pyrophanite (manganese titanate) by r²SCAN+U (remark: with HSE06's ε∞) → top Γ-point phonon frequency ν_max with the long-range dipole-dipole (LO-TO) correction 763 cm-1
La3CuGeSe7 (P63), on the r2SCAN+rVV10 structure by HSE06 with spin-orbit coupling → calculated minimum direct band gap 2.11 eV [expt.: band gap = 2.0 eV (hexagonal, approximate value)]
1T-platinum disulfide (P-3m1) by r²SCAN-L → cell parameter a 3.564 Å, cell length c 5.570 Å [expt.: a = 3.54, c = 5.02 Å (CdI2 type (C6))]
CsCl-type CsAu (Pm-3m) by HSEsol → cell parameter a 4.223 Å [expt.: a = 4.263 Å (X-ray diffraction)]
delafossite copper indium oxide by vdW-DF3-opt2 → cell parameter a 3.323 Å, cell length c 17.415 Å [expt.: a = 3.29, c = 17.39 Å (3-layer polytype, powder)]
bismuth oxyselenide (Bi2O2Se) (I4/mmm) by SCAN → heat of formation -0.9 eV per atom [expt.: formation enthalpy = -437.7 kJ/mol (298 K, temperature dependence of measured decomposition pressure)]
Rb2In2Te6O16 (P-1) by r2SCAN → cell parameter a 5.797 Å, unit-cell parameter b 7.653 Å, cell length c 11.216 Å, α 79.38 degrees, β 89.41 degrees, unit cell angle ∠(a, b) 71.02 degrees
OsCa3LiO6 (R-3c) by HSE06+D3 (remark: in its own antiferromagnetic order) → magnetic moment 0.0 μB per atom
BiRbGeS4 (P2_1/c) by rVV10 → cell parameter a 6.683 Å, unit-cell parameter b 6.847 Å, cell length c 17.817 Å, β 108.30 degrees
NiSO4·H2O (C2/c) by r²SCAN+rVV10 → heat of formation -1.4 eV per atom
hcp cadmium by rev-vdW-DF2 → elastic stiffness c33 47.7 GPa, elastic stiffness c44 12.9 GPa, elastic stiffness c66 21.1 GPa [expt.: C33 = 50.85 GPa (single crystal, 300 K), C44 = 18.5 GPa (hexagonal, single crystal, 293 K, ultrasonic), C66 = 37.74 GPa (single crystal, 300 K)]
Ba2B6O9(OH)4 (P21) by vdW-DF2 → atomic volume 11 A^3/atom [expt.: volume = 9.86 Å³/atom (296 K, diffraction)]
FeSi-type manganese monosilicide by RPBE → cell parameter a 4.546 Å [expt.: a = 4.557 Å (cubic)]
Pd2ZrGa (Fm-3m) by rev-vdW-DF2 → heat of formation -0.7 eV per atom
ZnEr2BaO5 (Pnma) by PBE0 → atomic volume 13 A^3/atom [expt.: volume = 13.61 Å³/atom (diffraction)]
cubic barium titanate by r2SCAN → modulus of elasticity in shear (isotropic) 119 GPa, polycrystalline Young's modulus E 293 GPa, isotropic transverse contraction ratio 0.230, elastic stiffness c11 315 GPa, elastic stiffness c12 114 GPa, elastic stiffness c13 114 GPa [expt.: Young's modulus = 120 GPa (cubic, ceramic, above Tc), C11 = 214 GPa (cubic), C12 = 140 GPa (cubic); BaTiO3 (P4mm): Poisson's ratio = 0.31 (ceramic, density 5.5 g/cm3); BaTiO3 (tetragonal, P4mm): shear modulus = 67 GPa (polycrystal, 293 K)]